GGA-PBE predicts that a free-standing 2D crystal of CoFePBr (remark: doubtful) has a workfunction of 4.84 eV.
SevenNet-l3i5 (machine-learned potential) gives rock-salt MgS [Fm-3m] (-1% uniaxial strain along [001]) a mean atomic volume of 17.8 Å3/atom. In experiments on unstrained MgS (Fm-3m), the volume is 17.61 Å³/atom (diffraction).
EAM (force field) gives CoNiCu [I4mm] (+1% uniaxial strain along [110], other dimensions held) a strain energy of 0.730 meV/atom and a uniaxial tensile stress (negative in compression) of 2.041 GPa.
PET-OMat-S+D3(BJ) (machine-learned potential) gives monoclinic GeHf₅N₈ [Pm, no. 6] (remark: without LO-TO splitting) an ω_max(Γ) of 873 cm^-1.
GGA-PBEsol gives orthorhombic FeCoPt [Imm2, no. 44] (+2% [010] uniaxial strain) a calculated VBM–CBM gap of 0.00 eV.
PBEsol+SOC predicts that hexagonal TaGe [P6₃/mmc, no. 194] (at a pressure of 4.5 GPa) has a density of states at the Fermi level of 0.442 states/eV per atom.
rev-vdW-DF2 gives orthorhombic Al₂PAs [Pmn2₁, no. 31] a mean atomic volume of 22.1 Å3/atom.
r²SCAN gives monoclinic Pb₃Sn [C2/m, no. 12] (remark: without LO-TO splitting) an ω_max(Γ) of 89 cm^-1.
r2SCAN+rVV10 gives LiPbN [P42/mmc] (at 6 GPa) a density of electronic states g(E) within roughly 0.2 eV on either side of the Fermi level of 0.214 states/eV per atom.
GGA-PBEsol predicts that tetragonal ZrTiN₂ [P4/mmm, no. 123] has a frequency of the lowest Γ-point optical mode (negative values denote imaginary frequencies) of 225.1 cm^-1.
r2SCAN+rVV10 predicts that LiAgCl2 [R-3m] (-1% uniaxial strain along [0001]) has an electron effective mass m* of 0.40 m0.
DFT-LDA predicts that a free-standing 2D crystal of CrPS₄ has a net magnetization of 0.50 μ_B/atom.